La4PSe3 in I4/mmm
functional: PBEsol
E_f: -2.0 eV per atom

HoFe3BC in P6_3/mmc
functional: mBEEF
remark: doubtful: it includes the strain energy of another functional's geometry
E_f: 0.0 eV per atom

MgPb4S4Se in Imm2
functional: r²SCAN
E_f: -0.8 eV per atom

Rb2BaCd2Se3S in Cm
functional: AM05
remark: doubtful: it includes the strain energy of another functional's geometry
E_f: -1.2 eV per atom

Zr4NiP in P4/mcc
functional: HSE06
remark: doubtful: it includes the strain energy of another functional's geometry
E_f: -0.7 eV per atom

Nb2MoS6, two-dimensional crystal
functional: PET-MAD-S 1.6 (machine-learned potential)
E_f: -1.1 eV per atom

Y2Sc3GaN6 in C2/m
functional: SCAN
remark: doubtful: it includes the strain energy of another functional's geometry
E_f: -1.7 eV per atom

Zn2SnGeAs4 in I-4
functional: PBEsol
E_f: -0.1 eV per atom

WRu5Si4 in P4/mmm
functional: r2SCAN+SOC
E_f: -0.5 eV per atom

Hf2ZrNbS8 in Pm, two-dimensional crystal, 1 ML
functional: rVV10
E_f: -1.4 eV per atom

HfPt2S6 in R-3
functional: r2SCAN+D3(BJ)-ATM
E_f: -0.9 eV per atom

Ag4TeSe2S3 in C2/m
functional: HSE06
remark: doubtful: it includes the strain energy of another functional's geometry
E_f: 0.0 eV per atom

Nb3Si5C8 in P3m1
functional: r²SCAN
E_f: 0.0 eV per atom

Ti4Sb4TeSe3 in C2
functional: SCAN+rVV10
remark: doubtful: it includes the strain energy of another functional's geometry
E_f: -0.7 eV per atom

LaFeAl4 in Pmma
functional: LDA
remark: doubtful: it includes the strain energy of another functional's geometry
E_f: -0.5 eV per atom

KGeF2Cl in P21/m
functional: vdW-DF2
remark: doubtful: it includes the strain energy of another functional's geometry
E_f: -2.3 eV per atom

TaMo3Ir8Co4 in Cm
functional: HSE06
E_f: -0.1 eV per atom

Cs2InBiI6 in R3
functional: PBEsol
E_f: -1.1 eV per atom

Zn5TeS2Se2 in P1
functional: optB88-vdW
remark: doubtful: it includes the strain energy of another functional's geometry
E_f: -0.7 eV per atom

HfMn2P2 in I4/mmm
functional: PBEsol
E_f: -0.9 eV per atom

B5P2AsBiSb in P1
functional: PET-MAD-S 1.6 (machine-learned potential)
E_f: 0.1 eV per atom

SrSnS2 in Pmn2_1
functional: optB86b-vdW
remark: doubtful: it includes the strain energy of another functional's geometry
E_f: -1.5 eV per atom

HfAuIn in P-6m2
functional: HSE06
remark: doubtful: it includes the strain energy of another functional's geometry
E_f: -0.3 eV per atom

Y2IrSi in Amm2
functional: PBEsol
E_f: -0.9 eV per atom

CuAgIn2Sb2S8 in Imm2
functional: HSE06
E_f: -0.4 eV per atom

ordered Hf1.75Ti1.25N4 in Pm
functional: PET-OMAD-S+D3(BJ) (machine-learned potential)
E_f: -1.7 eV per atom

Li14Mn2O9 in P-3
functional: PBEsol
E_f: -1.7 eV per atom

HfPd5Al in P4/mmm
functional: HSE06
E_f: -1.0 eV per atom

NbW2Mo2S10 in Cm
functional: MACE-MPA-0 (machine-learned potential)
remark: doubtful: it includes the strain energy of another functional's geometry
E_f: -0.9 eV per atom

Bi3Se4 in R-3m
functional: PET-OMat-S (machine-learned potential)
remark: doubtful: it includes the strain energy of another functional's geometry
E_f: -0.3 eV per atom
experimental value: formation enthalpy = -204.5 kJ/mol (powder, 298 K, EMF of concentration cells)

Ga3Bi2SbSe6Te3 in P31m
functional: LDA
remark: doubtful: it includes the strain energy of another functional's geometry
E_f: -0.3 eV per atom

Zr4SnC2Se in P-6m2
functional: r²SCAN
E_f: -1.2 eV per atom